Computed values

glaserite-type V<sub>2</sub>LuK<sub>3</sub>O<sub>8</sub> by r2SCAN → calculated band gap 3.80 eV
In<sub>5</sub>N<sub>2</sub>PAs<sub>2</sub> (Cm) by PBEsol → calculated band gap 0.00 eV
Cd<sub>3</sub>BaSe<sub>4</sub> (P6<sub>3</sub>/mmc) by HSE06 → calculated band gap 1.39 eV
Li2BaCaSbAs (C2/m) by r2SCAN → calculated band gap 0.83 eV
strontium orthostannate (P2<sub>1</sub>/m) by revPBE0 → calculated band gap 4.95 eV; vs experimental value: Sr2SnO4 (Cmce): optical gap = 4.6 eV (roughly, at an unstated temperature, by optical absorption)
ZnMg<sub>3</sub>O<sub>2</sub>S<sub>2</sub> (Pmm2) by GW (G0W0@r2SCAN) → calculated band gap 3.41 eV
MgTlAs (P4/nmm), on the lattice of MgTlSb by HSE06 → calculated band gap 0.19 eV
CdK<sub>2</sub>SiSe<sub>4</sub> (I-4) by DD-RSH-CAM → calculated band gap 3.70 eV
ZnAt2 (I-42d) by r2SCAN → calculated band gap 2.36 eV
Zn<sub>2</sub>PbSnSeTe<sub>3</sub> (Pm), on the lattice of SnPbCd2SeTe3 by HSE06 → calculated band gap 0.88 eV
RhNaSe<sub>2</sub> (P-3m1) by HSE06 → calculated band gap 1.62 eV
Al<sub>3</sub>Ni<sub>2</sub>Pt<sub>2</sub>Co<sub>4</sub>Si (Fmm2) by PBEsol+SOC → calculated band gap 0.00 eV
SnGeSi (P-3m1), +3% biaxial strain in the (0001) plane by HSEsol → calculated band gap 0.00 eV
In<sub>4</sub>PN<sub>3</sub> (Cm) by PBEsol → calculated band gap 0.00 eV
SnHgAu<sub>2</sub>S<sub>3</sub>Te (Cm) by LDA → calculated band gap 0.00 eV
AlZnNi<sub>3</sub>Sr (P2/m) by LDA → calculated band gap 0.00 eV
SnGeTe<sub>3</sub> (P-31m) by HSE06 → calculated band gap 0.00 eV
Ge<sub>3</sub>Pb<sub>3</sub>C<sub>2</sub> (Pmm2) by LDA → calculated band gap 0.00 eV
ordered SnS<sub>1.5</sub>Se<sub>0.5</sub> (C2/m) by GW (G0W0@PBEsol) → calculated band gap 1.40 eV
scheelite-type zirconium orthosilicate by DD-PBE0 → calculated band gap 6.68 eV; vs experimental value: ZrSiO4 (body-centred tetragonal, I41/amd): band gap = 6.5 eV (approximate)
InGa4P2Sb3 (R3m), at 4 GPa by TPSS → calculated band gap 0.00 eV
CdHgTe2 (R3m) by HSE06 → calculated band gap 0.52 eV
BiScS<sub>3</sub> (R3c), +1.6% uniaxial strain along [1-100], other dimensions held by HSE06 → calculated band gap 2.48 eV
TiMo<sub>2</sub>Si<sub>3</sub> (Amm2), +1.5% uniaxial strain along [010], other dimensions held by rev-vdW-DF2 → calculated band gap 0.00 eV